At the r2SCAN level, WCoB (space group Pnma) shows an energy of formation of -0.37 eV/atom.
According to r2SCAN, Ta₂VC₂ (space group Cmcm) has a net moment of 0.00 μB/atom.
At the r2SCAN+rVV10 level, UNBr (space group Cmme) (remark: the magnetic order is undecided) shows a net moment of 0.67 μB/atom.
According to r2SCAN, Rb₂Au₃ (space group R-3m) has a volume of 29.6 Å³/atom. In experiments on Rb2Au3 (Immm), the volume is 28.51 Å³/atom (diffraction).
At the r2SCAN level, K₂MgFeF₆ (space group P4/mmm) shows a net moment of 0.00 μB/atom.
At the r2SCAN level, La3Y3FeSb2 (space group P-62m) shows a density of 5.96 g/cm³, an energy above competing phases of 22 meV/atom, a cohesive energy of 4.45 eV/atom and a states at Fermi level of 0.43 per eV per atom.
At the r2SCAN+rVV10 level, RbLiGe₂S₅ (space group P222₁) shows an energy of formation of -0.83 eV/atom.
At the PBE level, BaSrTe2 (space group R-3m) shows a net moment of 0.00 μB/atom.
According to PBEsol, CaReO₃ (space group Pnma) has a calculated band gap of 0.37 eV.
According to r2SCAN, NiCrBO4 (space group Pnma) (remark: the magnetic order is undecided) has a largest atomic moment of 2.38 μB, a magnetisation of 0.00 T and a lead of parallel spins over the best other order of -45 meV per magnetic atom.
At the r2SCAN level, MnCr4VS8 (space group Pm) shows a volume of 17.1 Å³/atom.
At the r2SCAN level, YAu₂Cd (space group Fm-3m) shows a density of 11.89 g/cm³, a cohesive energy of 3.73 eV/atom and a states at Fermi level of 0.48 per eV per atom.
According to r2SCAN, Re2NiOs (space group Cmcm) has an energy of formation of -0.08 eV/atom.
According to r2SCAN+rVV10, Tl₂PdSe₂ (space group Pbam) has a bulk modulus of 44 GPa.
At the r2SCAN level, Th3Si4 (space group Immm) shows a shear modulus of 52 GPa and a Young's modulus of 133 GPa.
At the r2SCAN level, CrWO₃F₃ (space group R3) shows an energy of formation of -2.71 eV/atom.